## gold in Fm-3m, no. 225, under 4 GPa pressure
SevenNet-l3i5 (machine-learned potential) results
volume per atom: 17.7 Å^3/atom
experiment: Au (Fm-3m) at ambient pressure: volume 16.96 Å³/atom (diffraction)

## Nb2CN in P3m1, no. 156
r2SCAN results
volume per atom: 13.6 Å^3/atom

## B2 AlIr in Pm-3m, no. 221, under 6 GPa pressure
PBEsol results
volume per atom: 13.1 Å^3/atom

## magnesia in Fm-3m, no. 225, -1% isotropic strain within the (110) plane
vdW-DF results
volume per atom: 9.8 Å^3/atom
experiment: unstrained MgO (Fm-3m): volume 9.34 Å³/atom (diffraction)

## fluorite-type mercury(II) fluoride
PBE+D3(BJ) results
volume per atom: 14.7 Å^3/atom
experiment: volume 14.17 Å³/atom (diffraction)

## Y2Si in R-3m, no. 166
r2SCAN+rVV10 results
volume per atom: 29.8 Å^3/atom

## B2 rhodium aluminide
rev-vdW-DF2 results
volume per atom: 13.3 Å^3/atom

## L11 CuPt, under 20 GPa pressure
r2SCAN results
volume per atom: 12.6 Å^3/atom

## wurtzite copper iodide in P6_3mc, no. 186
PBE results
volume per atom: 28.5 Å^3/atom
experiment: volume 28.51 Å³/atom (diffraction)

## hexagonal zinc sulphide, wurtzite input cell
LDA results
volume per atom: 18.6 Å^3/atom
experiment: volume 19.81 Å³/atom (diffraction)

## AgAlS2 in P3m1, +1.5% uniaxial strain along [0001]
PBEsol results
volume per atom: 18.0 Å^3/atom
experiment: unstrained AgAlS2 (P3m1): volume 18.14 Å³/atom (diffraction)

## GaAlAs2 in P-4m2
LDA results
volume per atom: 22.4 Å^3/atom